Calculated properties

## rhombohedral NiPd (space group R$\bar{3}$m)
DFT-LDA results
remark: doubtful: it includes the strain energy of another functional's geometry
ΔE$_{f}$: 0.1 eV per atom

## orthorhombic Nb$_{3}$TiN$_{2}$ (space group Imm2)
r2SCAN meta-GGA results
ΔE$_{f}$: -1.1 eV per atom

## monoclinic ReSnSe$_{4}$ (space group P2/m), at 1 GPa
rev-vdW-DF2 results
average volume per atom: 22 A^3/atom

## hexagonal InBe$_{3}$ (space group P$\bar{6}$m2)
DFT (PBEsol) results
D(E) averaged from about 0.2 eV below to about 0.2 eV above E$_{F}$: 0.310 states/eV per atom

## HfW2TiO8 (space group Cmmm), +1% uniaxial strain along [001]
DFT-LDA results
D(E) averaged from about 0.4 eV below to about 0.4 eV above E$_{F}$: 0.401 states/eV per atom

## trigonal NbTi$_{2}$N$_{3}$ (space group P$\bar{3}$m1), (0001) plane strained biaxially by +1.2%
DFT (PBE) results
cell length a: 3.071 Å
unit-cell edge length c: 7.434 Å
crystallographic density D$_{x}$: 6.307 g/cm³
avg. NN distance r$_{NN}$: 2.146 Å
min. N–1NN distance: 2.129 Å
distance from nitrogen to the furthest atom in its first coordination sphere: 2.210 Å

## monoclinic Al$_{4}$LuBaGe$_{4}$ (space group P2/m)
SevenNet-0 (machine-learned potential) results
min. optical phonon freq. at Γ (imag. as negative): 23.00 cm-1

## orthorhombic AlGaScN$_{3}$ (space group Imm2), (001) plane strained biaxially by +1%
DFT (PBE) results
calculated band-gap energy: 1.7 eV

## L10 CuNi, (100) plane strained biaxially by +4.5%
r2SCAN meta-GGA results
remark: without LO-TO splitting
top zone-centre optical mode: 241 cm-1

## tetragonal InBAs$_{2}$ (space group P$\bar{4}$m2), (001) plane strained biaxially by +3%
r2SCAN meta-GGA results
average volume per atom: 21 A^3/atom

## Na2SbNbO6 (space group R-3)
DFT (PBEsol) results
compression modulus: 147 GPa

## delafossite CuInO2 (space group R-3m)
PET-OMat-S (machine-learned potential) results
average volume per atom: 14 A^3/atom
experiment: volume 13.60 Å³/atom (diffraction)

## alpha-lithium aluminum oxide (space group R$\bar{3}$m), [1$\bar{1}$00] axis strained uniaxially by +0.8%
rigid-ion Morse (force field) results
remark: without LO-TO splitting
top zone-centre optical mode: 845 cm-1

## tetragonal TiPb$_{9}$O$_{11}$ (space group P4)
PBE+D3(BJ) results
calculated minimum vertical band gap: 1.896 eV

## Pb2GaNbO6 (space group Amm2)
DFT (PBE) results
direction-averaged hole mass m$_{h}$ (harmonic mean): 0.507 m_0

## tetragonal dimolybdenum nitride (space group I4$_{1}$/amd), (001) plane strained biaxially by +1.2%
DFT (PBEsol) results
cell length a: 4.266 Å
unit-cell edge length c: 7.858 Å
crystallographic density D$_{x}$: 9.562 g/cm³
avg. NN distance r$_{NN}$: 2.063 Å
min. Mo–1NN distance: 2.063 Å
distance from molybdenum to the furthest atom in its first coordination sphere: 2.135 Å
experiment: unstrained Mo2N (tetragonal, I41/amd): a = 4.2, c = 8.01 Å; unstrained Mo2N (β, tetragonal, I41/amd): density 9.3 g/cm³

## monoclinic Al$_{5}$InP$_{6}$ (space group Cm)
GFN1-xTB (tight binding) results
average volume per atom: 22 A^3/atom

## TiZrPTe2, sheet
DFT-LDA results
D(E) averaged from about 0.2 eV below to about 0.2 eV above E$_{F}$: 0.455 states/eV per atom

## Ca3Cu2O4Cl2 (space group I4/mmm)
r2SCAN+D3(BJ) results
cell length a: 3.837 Å
unit-cell edge length c: 21.06 Å
crystallographic density D$_{x}$: 4.094 g/cm³
avg. NN distance r$_{NN}$: 2.226 Å
experiment: a = 3.861, c = 21.349 Å (powder X-ray diffraction)

## tetragonal CrCdF$_{4}$ (space group I4/mcm), +4.5% [110]/[001] shear strain
DFT (PBE) results
net magnetization: 0.7 μB/atom

## monoclinic VCrMgO$_{5}$ (space group C2/c)
PBE+U results
ΔE$_{f}$: -2.3 eV per atom

## trigonal SnAl$_{2}$ZnO$_{6}$ (space group P$\bar{3}$m1)
MACE-MPA-0+D3(BJ) (machine-learned potential) results
remark: without LO-TO splitting
top zone-centre optical mode: 806 cm-1

## Ge7Si3 (space group R3m), -1.5% biaxial strain in the (0001) plane
GFN1-xTB (tight binding) results
ΔE vs. the undeformed cell: 5.159 meV atom⁻¹
mean in-plane stress (negative in compression): -2.392 GPa

## TlGaSe2, sheet
r2SCAN meta-GGA results
calculated band-gap energy: 1.2 eV